First-principles data

Mg₂P₂Pb (P-4m2) by DFT (PBE) => DOS within ~0.2 eV of E_F 0.424 states/eV per atom, elastic stiffness c11 83.48 GPa, elastic stiffness c12 41.43 GPa, elastic stiffness c13 33.92 GPa, elastic stiffness c33 114.6 GPa, elastic stiffness c44 -2.19 GPa
cubic perovskite CaO₃Zr, at 3 GPa by PET-OMat-S (machine-learned potential) => lowest zone-centre optic mode frequency (negative when imaginary) -169.6 cm⁻¹
ordered Ga₀.₅Al₀.₅N (P3m1) by DFT (PBEsol) => hole effective mass m_h* harmonically averaged over directions 0.620 mₑ
ordered ZnS₀.₅Te₀.₅ (P-4m2) by DFT (PBE) => ρ 4.917 g/cm^3, mean nearest-neighbor separation 2.470 Å, a 4.118 Å, cell parameter along the c axis 5.784 Å, average of the 4 shortest interatomic distances from the Zn site 2.520 Å
Se₄SnW (P3m1) by rVV10 => calculated band gap 0.00 eV
MoReS₄ (P-6m2) by rev-vdW-DF2 => volume 17.7 Å³/atom
Co₂Si₂TaTi (Pmn2₁), +1.5% uniaxial deformation along [001], cell otherwise fixed by DFT (PBEsol) => DOS within ~0.4 eV of E_F 0.658 states/eV per atom, E_strain 3.255 meV per atom, σ (uniaxial, tension positive) 5.480 GPa
IrPtSi2 (P21/m), -0.75% biaxial strain in the (001) plane by DFT (PBE) => volume 14.8 Å³/atom
beta-N₄Si₃ (P6₃/m), P63/m before relaxation by PET-OMat-S (machine-learned potential) => volume 10.6 Å³/atom [experiment: volume 10.39 Å³/atom (150 K, diffraction)]
rhombohedral BaO₃Ti by GW (G0W0@PBE) => calculated E_g^dir 4.220 eV [experiment: BaO3Ti (tetragonal, P4mm): smallest direct gap 3.05 eV (single crystal, 298 K, from k^2 extrapolation, optical absorption edge)]
Hf₂PtS₈Sn (P2/m), under uniaxial strain of -2.4% in the [100] direction by revPBE => effective mass of electrons 0.46 mₑ
Co₁₁Ti₅ (P4mm) by MACE-MPA-0 (machine-learned potential) => E_f -0.23 eV per atom
Fe₂Ni₃Pt₃ (C2/m), biaxially strained by +2% in the (001) plane by MACE-MPA-0 (machine-learned potential) => volume 13.6 Å³/atom
HfTiN2 (P-6m2) by DFT-LDA => DOS within ~0.2 eV of E_F 0.267 states/eV per atom
KLi₆Sc (R-3m) by PET-OMat-S (machine-learned potential) => lowest zone-centre optic mode frequency (negative when imaginary) 65.45 cm⁻¹
Cl₃Sc, isolated sheet by hybrid DFT (HSE06) => calculated band gap 5.51 eV